DFT results

Formula	Symmetry	Case	Functional	Remark	Result	observed
TaO2	P-3m1	-	LDA	-	density of states within about 0.2 eV of the Fermi level 0.666 states/eV per atom; mean Fermi velocity 3.286 10⁵ m/s	-
In$_{3}$S$_{4}$	No. 215	-	OFR2	-	volume 26.9 Å³/atom	In3S4 (Fd-3m): volume = 22.02 Å³/atom (diffraction)
LaHfPO$_{6}$	No. 149	in the unit cell of LaHfSbO$_{6}$	PBEsol	-	hole mass (harmonic mean over directions) 3.703 m_e; shear modulus (Hill average) 42.17 GPa; Young's modulus (Hill average) 108.3 GPa; elastic constant C11 192.6 GPa; elastic constant C12 88.47 GPa	-
AuCu2Ag	P4/mmm	-	HSE12s	-	volume 15.0 Å³/atom	-
B$_{6}$NP$_{5}$	No. 25	+1.5% (001) biaxial strain	TASK	-	calculated smallest direct gap 1.174 eV	-
elemental nitrogen	No. 71	external pressure of 3 GPa	HSE06+BSE	-	binding energy of the lowest direct exciton 5.149 eV; energy of the lowest bright exciton 7.451 eV; refractive index at 589 nm with excitons 1.518	N2 (solid) at ambient pressure: refractive index = 1.22 (4 K)
Al$_{5}$GaPAs$_{2}$Sb$_{3}$	No. 8	-	r2SCAN	-	volume 25.5 Å³/atom	-
Os2CoGe	F-43m	-	SevenNet-0 (machine-learned potential)	-	formation energy 0.27 eV/atom	-
δ-dinickel silicide	-	(100) biaxial strain, ε$_{∥}$ = -2.25%, ε$_{⊥}$ = 0	HSE06	-	density of states within about 0.4 eV of the Fermi level 0.245 states/eV per atom; energy relative to the unstrained cell 18.84 meV/atom; mean in-plane stress, positive in tension -13.45 GPa	-
RhPtCuAl$_{3}$	No. 25	-	optB88-vdW	-	density of states within about 0.2 eV of the Fermi level 0.504 states/eV per atom	-
Cs$_{2}$SnClBr$_{5}$	No. 107	-	PBEsol	doubtful	hole mass (harmonic mean over directions) 1.088 m_e	-
HgGaBr$_{4}$	No. 2	-	GW (G₀W₀@PBE)	-	calculated band gap 4.15 eV	-
Sr$_{3}$CaHg$_{4}$O$_{8}$	No. 6	-	r2SCAN	-	hole mass (harmonic mean over directions) 0.729 m_e	-
MnAu$_{4}$Mg$_{3}$	No. 139	+2.25% (001) biaxial strain	PBEsol	-	volume 16.9 Å³/atom	-
HfZrN$_{2}$	No. 187	P-6m2 symmetry prior to optimization	r2SCAN	-	density of states within about 0.2 eV of the Fermi level 0.257 states/eV per atom	-
V$_{2}$CrSi$_{6}$	No. 21	+3% (100) biaxial strain	revTPSS	-	density of states within about 0.2 eV of the Fermi level 0.631 states/eV per atom	-
HfNbS$_{4}$	No. 12	-	TM	-	density of states within about 0.2 eV of the Fermi level 0.419 states/eV per atom	-
C$_{4}$H$_{5}$BrN$_{2}$O	No. 2	external pressure of 1 GPa	r2SCAN+D3(BJ)	-	density 2.236 g/cm³; mean distance to the nearest neighbour 1.226 Å; shortest distance from H to its first shell of neighbours 1.007 Å; longest distance from H to its first shell of neighbours 1.092 Å; change in volume -7.061 %	-
NpIr$_{2}$Si$_{2}$	No. 129	-	PBEsol	not the ground state	lowest optical phonon at the zone centre (negative if imaginary) 59.91 cm⁻¹	-
Co$_{4}$CuIn$_{5}$	No. 123	-	PBEsol+SOC	-	net magnetic moment 0.14 μB/atom	-
Nb$_{3}$MoRu$_{2}$	No. 123	-	r2SCAN	-	shear modulus (Hill average) 80.76 GPa; Young's modulus (Hill average) 217.9 GPa; elastic constant C11 347.1 GPa; elastic constant C12 203.2 GPa; elastic constant C13 171.3 GPa; elastic constant C33 382.9 GPa	-
Ti2ZrC	P63/mmc	-	HSE06	without LO-TO splitting	highest zone-center phonon frequency 630 cm-1	-
Ba$_{3}$Li$_{3}$CdAu$_{4}$	No. 8	-	PET-MAD-S 1.6 (machine-learned potential)	-	bulk modulus 36 GPa	-
Sc$_{2}$ZnSb$_{4}$	No. 115	-0.8% (001) biaxial strain	PBEsol	doubtful: the k-mesh, or the interpolation on it, may be too coarse	density of states within about 0.2 eV of the Fermi level 0.333 states/eV per atom	-
cubic scandium dodecaboride	-	external pressure of 4.5 GPa	BEEF-vdW	-	density of states within about 0.4 eV of the Fermi level 0.080 states/eV per atom	-
Ta$_{2}$MoS$_{2}$Se$_{4}$	No. 156	-	PET-OMat-S (machine-learned potential)	doubtful: it includes the strain energy of another functional's geometry	formation energy -0.79 eV/atom	-
RuCu$_{3}$Al$_{6}$	No. 156	-	HSEsol	-	calculated band gap 0.00 eV	-
InAlO3	R3c	-1.5% biaxial strain in the (0001) plane, other dimensions held	rev-vdW-DF2	-	hole mass (harmonic mean over directions) 2.277 m_e	-
Fe$_{2}$NiZnP	No. 123	-	PET-OMat-S (machine-learned potential)	not the ground state	volume 14.3 Å³/atom	-
zirconium disilicide	No. 180	-	PBEsol	-	density of states within about 0.2 eV of the Fermi level 0.439 states/eV per atom; shear modulus (Hill average) 102.5 GPa; Young's modulus (Hill average) 247.7 GPa; elastic constant C11 283.9 GPa; elastic constant C12 70.45 GPa; elastic constant C13 48.74 GPa	ZrSi2 (Cmcm): Young's modulus = 259.97 GPa
U3ReO12	Im-3m	+0.75% biaxial strain in the (110) plane	r2SCAN	-	mean in-plane stress, positive in tension 1.671 GPa	-
ScNiTiSi2	C2/m	-	MS-B86bl	doubtful: it includes the strain energy of another functional's geometry	formation energy -0.79 eV/atom	-